First-principles data

Crystal, Space group, System, Method, Remark, Result, experiment
AlCuLi4Se4, "I-42m, #121", -, HSE06 hybrid DFT, -, volume 19.4 Å3/atom, -
YTlSe4, "P4/nbm, #125", -, HSE06 hybrid DFT, -, computed Eg 1.08 eV, -
CuCdO4H4, "Pm, #6", -, r2SCAN+D4, -, "largest atomic magnetic moment 0.70 μB; magnetization 0.00 T; lowest energy among non-FM spin configurations, referenced to FM -6 meV per magnetic atom", -
AlMgLiF6, "P42nm, #102", -, r2SCAN meta-GGA, -, net magnetic moment μ 0.00 μB/atom, -
Mn3S4, I41/amd, -, r2SCAN meta-GGA, -, volume 19.0 Å3/atom, -
V2CaO4S, "P-1, #2", -, r2SCAN meta-GGA, -, volume 13.6 Å3/atom, -
Na2MoCl4, P4/mcc, -, r2SCAN+U+rVV10, -, net magnetic moment μ 0.00 μB/atom, -
MnFeCl2F4, P-421m, -, r2SCAN+U, -, formation energy from the elements -2.15 eV per atom, -
Zn4Lu, "I4/mmm, #139", -, r2SCAN meta-GGA, -, shear modulus G 25 GPa; Young's modulus 68 GPa, -
MnRhRuO6, P42nm, -, r2SCAN meta-GGA, -, net magnetic moment μ 0.22 μB/atom, -
Mn2KP2, "I4/mmm, #139", -, HSE06 hybrid DFT, -, ρ_calc 3.25 g/cc, -
Mg8Tb, "P-3m1, #164", no spin, DFT (PBE), -, volume 24.1 Å3/atom, -
Sn4TcSc, "I4/mcm, #140", -, r2SCAN meta-GGA, -, formation energy from the elements -0.30 eV per atom, -
Ir3Sm2Li11, "P4/mmm, #123", -, r2SCAN meta-GGA, -, ρ_calc 5.05 g/cc; decomposition energy (negative if stable) 89 meV/atom; density of states at the Fermi energy 0.38 per eV per atom, -
NiKP3O9, "R3, #146", -, r2SCAN meta-GGA, the magnetic order is undecided, net magnetic moment μ 0.14 μB/atom, -
NbCoLiO4, "P212121, #19", -, r2SCAN+U, the magnetic order is undecided, net magnetic moment μ 0.00 μB/atom, -
Na2S, "P63/mmc, #194", -, DD-RSH-CAM, -, computed Eg 3.88 eV, -
Lu2In, Pnma, -, r2SCAN meta-GGA, -, shear modulus G 24 GPa; Young's modulus 64 GPa, -
Co3Fe2TiO8, R-3m, -, r2SCAN+U, -, "largest atomic magnetic moment 3.73 μB; magnetization 0.08 T; lowest energy among non-FM spin configurations, referenced to FM -126 meV per magnetic atom", -
Cs2O, "R-3m, #166", -, vdW-DF3-opt2, -, E_exf 9.8 meV/Å², -
VRh2RbTe6, "P-31m, #162", -, r2SCAN+rVV10, the magnetic order is undecided, net magnetic moment μ 0.17 μB/atom, -
PtRb2H4, "I4/mmm, #139", -, HSE06 hybrid DFT, -, computed minimum direct band gap 3.72 eV, -
HgTl2Te4, "I-4, #82", -, r2SCAN+rVV10, -, formation energy from the elements -0.13 eV per atom, -
TiScGe4, "Amm2, #38", -, r2SCAN meta-GGA, -, volume 17.2 Å3/atom, -
VCdCs2F6, "Fm-3m, #225", -, r2SCAN+U, -, volume 16.7 Å3/atom, -
Mn2O3, "C2/c, #15", -, r2SCAN+U, -, "largest atomic magnetic moment 3.29 μB; lowest energy among non-FM spin configurations, referenced to FM -14.7 meV per magnetic atom", "Mn2O3 (Pbca): ordered moment = 4.2 μB (for Mn, 2 K, neutron powder diffraction)"
Mn2Sr4Li5N8, "C2, #5", "metal: Li, role: anode", r2SCAN meta-GGA, -, average voltage vs. Li down to 0.05 V 0.45 V; lithium storage capacity with a lower cutoff voltage of 0.05 V 150 mAh/g; ΔV/V0 after Li uptake to a lower cutoff of 0.05 V 28 %, -
Mn3F8, P21/c, -, r2SCAN+U+rVV10, -, "largest atomic magnetic moment 4.15 μB; magnetization 1.06 T; lowest energy among non-FM spin configurations, referenced to FM 3 meV per magnetic atom", -
ZnTe, "C2/c, #15", -, DFT (PBE), -, volume 26.7 Å3/atom, ZnTe (F-43m): volume = 28.22 Å³/atom (diffraction)
Cr2AuLiO4, "Cm, #8", -, r2SCAN+U, -, ρ_calc 7.38 g/cc; decomposition energy (negative if stable) 30 meV/atom, -
GaAuCs2Cl6, "I4/mmm, #139", no spin, r2SCAN+rVV10, -, volume 28.2 Å3/atom, -
MgCr2MoO6, R3, -, r2SCAN+rVV10, -, ρ_calc 5.27 g/cc; decomposition energy (negative if stable) 107 meV/atom; cohesive energy per atom 5.66 eV per atom, -